## alpha-Zr₂N₂S (11-20) surface, 3.6 Å thick film
GGA-PBEsol results
theoretical band gap: 0.78 eV
observed: Zr2N2S (P63/mmc): optical gap 2.9 eV (film, nanostructure, 99 nm, ellipsometry)

## NbMo₂N₃ (P6₃22)
DFT-LDA results
remark: doubtful: it includes the strain energy of another functional's geometry
formation energy: -1.26 eV per atom

## Sr2La2O5 (Cmce), (001) surface, 13.6 Å film
HSE results
theoretical band gap: 3.70 eV

## SiGe₁₇C₂ (Pm), distant dopant pair
BEEF-vdW results
density of states within about 0.4 eV of the Fermi level: 0.081 states/eV per atom

## V3N2 (R-3c), neutral N interstitial, 40-atom cell, V-rich
HSE results
remark: doubtful: it includes the strain energy of another functional's geometry
formation energy: 2.39 eV

## Ba₂HgAsSb (P2₁/m)
r²SCAN results
shortest distance between two atoms: 2.570 Å

## D022 VPd₃ (100) surface (I4/mmm), 5.7 Å thick film
PBEsol+DMFT results
remark: not the ground state
largest lasting moment of a d shell in the paramagnet: 2.220 μB
largest instantaneous moment of a d shell: 2.699 μB

## SiO₂ (C2/m), phosphorus at the silicon position (site 1 of 3), 1 out of 12
HSE results
lattice constant a: 10.36 Å
lattice constant b: 14.97 Å
lattice constant c: 8.803 Å
mean distance from the doped site to its 4 nearest neighbours: 1.618 Å
change in volume per atom: -2.730 %

## CsICl6 (R-3m), neutral I vacancy, 32-atom cell, from the pure elements
PET-OMat-S (machine-learned potential) results
remark: doubtful: the cell's symmetry or starting geometry may have kept it from a lower structure
formation energy: 5.17 eV

## VWBC (Pm)
DFT-LDA results
remark: doubtful: it includes the strain energy of another functional's geometry
energy of mixing from VWB2 and VWC2 in the Amm2 structure: 227.9 meV/atom

## Sr3Ti2SnO9 (P-3m1), neutral Sr vacancy (site 1 of 2), 30-atom cell
GGA-PBEsol results
remark: doubtful: the moment doesn't fit the electron count, so bands are partly filled on this k-mesh
net spin moment of the cell: 1.007 μB
largest spin moment on one atom: 0.210 μB

## Zn₇Al (P-6m2), neutral vacancy on the zinc sublattice (site 2 of 3), 48 atoms per supercell
mBEEF results
density of states within about 0.4 eV of the Fermi level: 0.212 states/eV per atom

## Ta₂WAl (P4/mmm), neutral tantalum-on-aluminum antisite, 32 atoms per supercell
HSE12s results
density of states within about 0.4 eV of the Fermi level: 0.449 states/eV per atom

## CaPtAl4 (Cmcm), (110) surface, 8.1 Å film
HSE results
remark: doubtful: the cells may differ in a second way, such as a distortion that only some of them made, so their differences needn't come from the stated change
work function: 3.76 eV

## Ta₅Mn₄Rh (110) surface (P4/mmm), 8.5 Å thick film
r2SCAN+rVV10 results
remark: doubtful: it includes the strain energy of another functional's geometry
surface energy: 3.21 J/m²

## V₂AuS₄ (Imm2), neutral gold-on-sulfur antisite (3-fold site), 35-atom supercell, referenced to the pure elements
GGA-PBEsol results
formation energy: 2.21 eV

## K₂HgCl₄ (001) surface (C2/m), 20.6 Å thick film
r²SCAN results
surface energy: 0.14 J/m²

## Hf₄GeSi (P4/mcc), vanadium at the hafnium position, 1 out of 16
HSE results
density of states within about 0.4 eV of the Fermi level: 0.307 states/eV per atom

## Ag₃GaBi₃S₈ (R-3m), neutral interstitial gallium, 30 atoms per supercell
DFT-LDA results
density of states within about 0.4 eV of the Fermi level: 0.116 states/eV per atom

## Mg₂ZnNiO₄ (Cmmm)
HSE results
remark: not the ground state
density: 5.254 g/cm³
mean distance to the nearest neighbour: 2.099 Å
lattice constant a: 5.962 Å
lattice constant b: 8.413 Å
lattice constant c: 2.983 Å
mean distance from Mg to its 6 nearest neighbours: 2.107 Å

## V2W2CN3 (Fmm2), P substituting for N (next to 4 V and 2 W), 1 in 9
r²SCAN results
substitution energy: 2.46 eV

## SrCa₂Zn₅Ga₄ (C2)
GGA-PBEsol results
formation energy: -0.34 eV per atom

## W₃TaNb₂Pt₆ (C2/m)
SCAN results
density of states within about 0.4 eV of the Fermi level: 0.608 states/eV per atom

## AgSbGa₂S₅ (P3m1)
DFT-LDA results
theoretical band gap: 0.00 eV

## CaAuZn2, (010) film, about 10 Å thick (on the ordered crystal's own axes), with Sr for the outermost Ca
HSE results
density of states within about 0.2 eV of the Fermi level: 0.513 states/eV per atom

## Ba₃SiO₅ (I4/mcm), sulfur at the oxygen position (next to 1 Si), 1 out of 20
GGA-PBEsol results
theoretical widest gap near the Fermi level: 3.414 eV
theoretical gap between filled and empty levels: 3.414 eV

## Pt₅Se₇Te₃ (Cm), freestanding sheet, 1 monolayer
r2SCAN+D3(BJ) results
cleavage energy: 0.47 J/m²

## Hf2CoSi2 (C2/m), (010) surface, 5.8 Å film
r²SCAN results
mean distance to the nearest neighbour: 2.414 Å
distance between the film's outermost nuclei: 4.128 Å
shortest distance between two atoms: 2.127 Å

## Sr₆ZnBi₂ (10-10) surface (P-62m), 15.3 Å thick film
r²SCAN results
density of states within about 0.2 eV of the Fermi level: 0.538 states/eV per atom

## TiNb2WC2 (Pm), Si substituting for C (next to 5 Nb and 1 Ti), 1 in 8
r2SCAN+D3(BJ) results
density of states within about 0.4 eV of the Fermi level: 0.490 states/eV per atom

## RuRh₄Al₅ (P4/mmm), palladium at the ruthenium position, 1 out of 4
r2SCAN+D3(BJ)-ATM results
density of states within about 0.4 eV of the Fermi level: 0.211 states/eV per atom

## RbBeI₃ (001) surface (C2/m), 12.0 Å thick film
HISS results
ionization potential: 6.78 eV